Simulation summary

When Pd6Si (P4/mmm, no. 123) is calculated with r2SCAN+SOC, the density of states within about 0.2 eV of the Fermi level is 0.491 states/eV per atom.
When B2PAs (P3m1, no. 156) is calculated with SCAN, the volume is 13 Å³ per atom.
We ran optPBE-vdW on HgF (I4/mmm) (remark: without LO-TO splitting) and found that its highest zone-center phonon frequency is 322 cm⁻¹.
We ran LDA on MgRuCo2C (P4/mmm, no. 123) (remark: doubtful) and found that its formation energy is -0.1 eV per atom.
We ran PBEsol on LiYbAu2P2 (P-3m1) (on the lattice of LiYbCu2P2) and found that its elastic constant C33 is 198.8 GPa, its elastic constant C44 is 43.30 GPa, its Poisson's ratio (Hill average) is 0.405, its longitudinal speed of sound in a polycrystal is 4.294 km/s, its transverse speed of sound in a polycrystal is 1.714 km/s and its elastic Debye temperature is 238.4 K.
We ran LDA on Pd3TeSSe4 (P3m1, no. 156) and found that its density of states within about 0.2 eV of the Fermi level is 0.429 states/eV per atom.
We ran r2SCAN+D3(BJ) on C12H12N2Te2 (P-1) and found that its mean electron effective mass is 1.24 electron masses.
We ran HSE06+D3 on C16H4F6As2S2 (P-1, no. 2) and found that its theoretical band gap is 1.8 eV.
When CuBS2 (I-42d) is calculated with DD-r2SCANH, the theoretical band gap is 2.7 eV. Measurements on it find a band gap of 3.61 eV (powder, UV-Vis diffuse reflectance).
We ran optB88-vdW on MgZrCo2 (Fm-3m, no. 225) (+1.5% biaxial strain in the (110) plane) and found that its density of states within about 0.2 eV of the Fermi level is 0.450 states/eV per atom and its mean Fermi velocity is 3.243 10⁵ m/s.
We ran AK13 on Ba5SnS6 (C2/m, no. 12) (-1.5% biaxial strain in the (100) plane) and found that its theoretical smallest direct gap is 3.552 eV.
We ran HSE06 on BaSi7P10 (P1) (+1.6% biaxial strain in the (001) plane, other dimensions held) and found that its theoretical band gap is 1.5 eV.
We ran r2SCAN+D3(BJ) on CCl2F2 (Fdd2, no. 43) (at 1 GPa) (remark: doubtful: two programs disagree under rev-vdW-DF2) and found that its hole mass (harmonic mean over directions) is 6.483 m_e.
We ran PBEsol+SOC on ordered Cs0.25Rb0.75GdSe2 (R-3m, no. 166) and found that its net magnetic moment is 1.7 μB per atom.
We ran PET-MAD-S 1.6 (machine-learned potential) on Ta11Mo (Immm, no. 71) and found that its volume is 18 Å³ per atom.
When CdSiP2 (I-42d, no. 122) (-2.4% uniaxial strain along [110], other dimensions held) is calculated with r2SCAN, the theoretical smallest direct gap is 1.575 eV. Experimentally, unstrained CdSiP2 (chalcopyrite, I-42d) has a smallest direct gap of 2.75 eV (300 K, A, B, C transitions unresolved, electroreflectance).
When SrGeF (R-3m, no. 166) is calculated with MS2, the mean electron effective mass is 0.08 electron masses.
We ran r2SCAN on ordered Cd2Ge0.5Si0.5O4 (P2/m, no. 10) and found that its density is 7.155 g/cm³, its mean distance to the nearest neighbour is 1.979 Å, its lattice constant a is 5.490 Å, its lattice constant b is 2.976 Å, its lattice constant c is 9.637 Å and its β of the conventional cell is 90.44 °.
When FeB2 (P6/mmm, no. 191) is calculated with r2SCAN, the density of states within about 0.4 eV of the Fermi level is 0.613 states/eV per atom, the spin polarisation near the Fermi level is -44.71 % and the largest spin moment on one atom is 0.916 μB.
We ran HSE06 on HgGa2O2Se2 (P1, no. 1) and found that its theoretical band gap is 1.4 eV.
When Mg2NiGaO6 (R3, no. 146) (-1% biaxial strain in the (0001) plane) is calculated with PBEsol, the net magnetic moment is 0.1 μB per atom.
When CrSn2O6 (P42/mnm) (-1.6% uniaxial strain along [110]) is calculated with MACE-MPA-0 (machine-learned potential), the volume is 12 Å³ per atom.
When Al2SiO5 (Pnnm, no. 58) (at 16 GPa) is calculated with r2SCAN, the onset of strong absorption (10 per μm) is 8.639 eV, the reflectance at 589 nm is 5.692 %, the refractive index at 589 nm is 1.627, the extinction coefficient at 589 nm is 0.000, the refractive index at 193 nm is 1.782 and the extinction coefficient at 193 nm is 0.016. In the lab, Al2SiO5 (andalusite, Pnnm) at ambient pressure shows a refractive index of 1.639 (at 589 nm, mean of principal indices).
We ran HSE06+D3(BJ) on C26H12S8 (P-1, no. 2) and found that its theoretical band gap is 2.1 eV.
We ran r2SCAN on Al2SnS (I-42d) and found that its elastic Debye temperature is 334.9 K.
When CdSnAs2 (Pmm2, no. 25) is calculated with LDA (remark: doubtful: it includes the strain energy of another functional's geometry), the energy relative to the I-42d order is 24.20 meV/atom.
We ran r2SCAN on HfVMo2N4 (P3m1) and found that its lattice constant a is 2.886 Å, its lattice constant c is 11.21 Å, its density is 9.804 g/cm³, its mean distance to the nearest neighbour is 2.151 Å, its shortest distance from N to its first shell of neighbours is 2.080 Å and its longest distance from N to its first shell of neighbours is 2.255 Å.
We ran SevenNet-l3i5+D3(BJ) (machine-learned potential) on CaZnAs (C2/m, no. 12) and found that its lowest optical phonon at the zone centre (negative if imaginary) is 93.45 cm⁻¹.
We ran mTASK on CF4 (Cmc2_1, no. 36) (at 2 GPa) and found that its mean electron effective mass is 0.84 electron masses.
We ran PBEsol on 3R-LaCuO2 (+0.8% biaxial strain in the (10-10) plane) (remark: doubtful) and found that its hole mass (harmonic mean over directions) is 2.059 m_e.
When GeSb6S10 (R-3m, no. 166) (at 1 GPa) is calculated with HSE06, the theoretical band gap is 0.7 eV.
We ran SCAN on ordered YTa0.5Nb0.5Pb (P-4m2, no. 115) and found that its volume is 24 Å³ per atom.